DFT results

Mg₃Cd, (101̄1) slab, with a thickness of about 7 Å | revPBE | work function 3.16 eV
β-Ga2O3 (C2/m) | HSE06@PBE | computed energy band gap 4.04 eV [lab value: band gap 4.9 eV (direct)]
rock-salt TiN (001) (Fm3̄m), 18.8 Å thick | DFT (LDA) | electronic density of states near the Fermi level (within about 0.2 eV) 0.385 states/eV per atom
monoclinic wolframite ScNbO₄ | DFT-HSE06 | computed energy band gap 5.07 eV [lab value: optical gap 4.8 eV (from a fit with excitons, not a Tauc plot, at room temperature, by diffuse reflectance, on a powder)]
Pb₃ZrTi₂O₉ (Pm), Fe(Ti) center (6-fold site), substituted fraction x = 1/4 | PBE+U | computed energy of the lowest unoccupied state relative to the highest occupied state 0.581 eV
ScAlO₃ (100) (C2/m), 12.5 Å thick | DFT-PBE | average nearest-neighbor distance ⟨dNN⟩ 1.842 angstrom | height difference between the highest and lowest nuclei in the film 10.31 angstrom | separation of the closest pair of atoms 1.766 angstrom
orthorhombic OsB₂ (100) (Pmmn), 8.7 Å thick | DFT-PBE | average nearest-neighbor distance ⟨dNN⟩ 1.895 angstrom | height difference between the highest and lowest nuclei in the film 7.073 angstrom | separation of the closest pair of atoms 1.713 angstrom
InGa₇Se₅S₃, nanosheet | DFT-PBE | average nearest-neighbor distance ⟨dNN⟩ 2.445 angstrom | distance between the outermost atomic planes 5.139 angstrom | a 3.782 angstrom | unit-cell parameter b 13.11 angstrom | average bond length from In to its 4 closest atoms 2.607 angstrom | average bond length from Ga to its 4 closest atoms 2.470 angstrom
Mg₂ZnO₃ (P3̄m1), Mg(Zn)⁰ center, 48-site supercell | DFT-r2SCAN | computed largest energy gap near the Fermi level 3.910 eV | computed energy of the lowest unoccupied state relative to the highest occupied state 3.910 eV
HfZrTiWSi₈ (P2) | DFT-PBE | electronic density of states near the Fermi level (within about 0.4 eV) 0.307 states/eV per atom | E_mix (ref. Hf₂TiWSi₈ and Zr₂TiWSi₈, both C222) 0.120 meV atom⁻¹
SnGe₂S₃ (112̄0) (P3m1), 3.8 Å thick | DFT (LDA) (remark: doubtful: it includes the strain energy of another functional's geometry) | surface energy per unit area 0.32 J/m^2
hcp Zn (0001), 20.9 Å thick | revPBE (remark: doubtful: it includes the strain energy of another functional's geometry) | surface energy per unit area 0.03 J/m^2 [lab value: surface energy 0.4 J/m² (single crystal, (0001) face, 298 K, approximate value, cleavage)]